First-principles data

ZrVTe4 (P-3m1), 2 + 2 superlattice by r2SCAN+D3(BJ) → ΔEf -0.72 eV/atom
PtCu3 (Pm-3m) by r2SCAN → density of states within about 0.4 eV of the Fermi energy 0.424 states/eV per atom
ClH₂I₃Lu₂ (P3m1, trigonal) by rVV10 → bulk modulus 31 GPa
Ca₂Co₃NiSr₂ (Pmm2, orthorhombic), superlattice, 1/1 stacking by MACE-MPA-0 (machine-learned potential) → ΔEf 0.15 eV/atom
Br₃Cs₂I₃Mo (P3m1, trigonal), superlattice, 1/1 stacking by r2SCAN → volume per atom 39.9 Å³/atom
HfS₈VW₂ (Pmm2, orthorhombic), superlattice, 1/1 stacking by LDA → calculated band gap Eg 0.00 eV
KO (dipotassium peroxide) (Cmce, orthorhombic) by PBEsol → volume per atom 18.6 Å³/atom; vs measured: volume 19.10 Å³/atom (diffraction)
VTe₂ (vanadium(IV) telluride) (P-3m1, trigonal) by r2SCAN+rVV10 → volume per atom 25.9 Å³/atom; vs measured: VTe2 (C2/m): volume 24.47 Å³/atom (diffraction)